DFT results

r2SCAN+rVV10 run on Rb₂Hg₃Sn₂F₁₂ (C2/m) finished: calculated band-gap energy = 2.62 eV
HSE06+D3 run on β-HfNCl finished: calculated band-gap energy = 3.19 eV [expt.: band gap = 3.5 eV (β, indirect, approximate)]
HSE06 run on Hg₃GeF₆ (P2/m) finished: calculated band-gap energy = 1.30 eV
r2SCAN+rVV10 run on RbLiP (I4/mmm) finished: calculated band-gap energy = 0.00 eV
r2SCAN run on ScAuSi (P-6m2) finished: calculated band-gap energy = 0.00 eV
HSE06+D3 run on CsPb₂Br₅ (Cmmm) finished: calculated band-gap energy = 2.54 eV [expt.: CsPb2Br5 (tetragonal layered, I4/mcm): optical gap = 3.54 eV (powder, solid-state electronic absorption)]
DD-r2SCANH with spin-orbit coupling run on Ca₄N₂IBr (R-3m) finished: calculated band-gap energy = 3.91 eV
r2SCAN+rVV10 run on TlSbS2 (Cm) finished: calculated band-gap energy = 0.23 eV [expt.: TlSbS2 (P-1): band gap = 1.56 eV (300 K, indirect, reflectivity)]